Calculations on tetragonal CoNi5Sn4Zr4 [P-42m, no. 111] with DFT-PBEsol yield a highest magnetic moment on any atom of 1.16 μ_B, a saturation magnetic polarisation J_s of 0.00 T, an absolute spin polarisation at the Fermi level of 0.0 % and an energy by which FM order is favored over the best competing order of -26 meV per magnetic atom.
With DFT (r2SCAN), we obtain for Heusler Co2FeSn [Fm-3m, no. 225] a highest magnetic moment on any atom of 3.19 μ_B, a saturation magnetic polarisation J_s of 1.32 T, an absolute spin polarisation at the Fermi level of 100 % and an energy by which FM order is favored over the best competing order of 152 meV per magnetic atom. Experimentally, Co2FeSn (Fm-3m) has a saturation moment per atom of 1.295 μB (film, 5 K, magnetometry).
Calculations on orthorhombic B2CaCoRh2 [Cmmm, no. 65] with DFT (r2SCAN) yield a highest magnetic moment on any atom of 0.58 μ_B, a saturation magnetic polarisation J_s of 0.00 T, an absolute spin polarisation at the Fermi level of 0.0 % and an energy by which FM order is favored over the best competing order of -7 meV per magnetic atom.
Calculations on trigonal Br6MnNb [P312, no. 149] with r2SCAN+U+rVV10 yield a highest magnetic moment on any atom of 4.51 μ_B and a saturation magnetic polarisation J_s of 0.00 T.
With DFT (r2SCAN), we obtain for orthorhombic CrF6PdRb [Imma, no. 74] a highest magnetic moment on any atom of 2.35 μ_B, a saturation magnetic polarisation J_s of 0.08 T and an energy by which FM order is favored over the best competing order of -40 meV per magnetic atom.
Calculations on orthorhombic BrClEu [Pnma, no. 62] with DFT (r2SCAN) yield a highest magnetic moment on any atom of 6.89 μ_B, a saturation magnetic polarisation J_s of 1.01 T and an energy by which FM order is favored over the best competing order of 1 meV per magnetic atom.
With r2SCAN+U+rVV10, we obtain for triclinic Fe2NaO4 [P-1, no. 2] a highest magnetic moment on any atom of 3.93 μ_B, a saturation magnetic polarisation J_s of 0.00 T and an energy by which FM order is favored over the best competing order of -63 meV per magnetic atom.
Calculations on LaMnGeH [P4/nmm] with DFT (r2SCAN) yield a highest magnetic moment on any atom of 3.83 μ_B, a saturation magnetic polarisation J_s of 0.00 T, an absolute spin polarisation at the Fermi level of 0.0 % and an energy by which FM order is favored over the best competing order of -279 meV per magnetic atom.
With DFT (r2SCAN), we obtain for hexagonal Be2Co3Lu [P6/mmm, no. 191] a highest magnetic moment on any atom of 1.49 μ_B, a saturation magnetic polarisation J_s of 0.57 T, an absolute spin polarisation at the Fermi level of 22 % and an energy by which FM order is favored over the best competing order of 28 meV per magnetic atom.
Calculations on monoclinic Mn2SSe2 [C2/m, no. 12] with DFT (r2SCAN) yield a highest magnetic moment on any atom of 4.19 μ_B, a saturation magnetic polarisation J_s of 0.92 T, an absolute spin polarisation at the Fermi level of 100 % and an energy by which FM order is favored over the best competing order of 20 meV per magnetic atom.
With DFT (r2SCAN), we obtain for orthorhombic B6CoTa2Zr [Amm2, no. 38] a highest magnetic moment on any atom of 1.30 μ_B, a saturation magnetic polarisation J_s of 0.00 T, an absolute spin polarisation at the Fermi level of 0.0 % and an energy by which FM order is favored over the best competing order of -48 meV per magnetic atom.
With r2SCAN+rVV10, we obtain for monoclinic MnSe2Tl2 [C2/m, no. 12] a highest magnetic moment on any atom of 4.07 μ_B, a saturation magnetic polarisation J_s of 0.00 T and an energy by which FM order is favored over the best competing order of -187 meV per magnetic atom.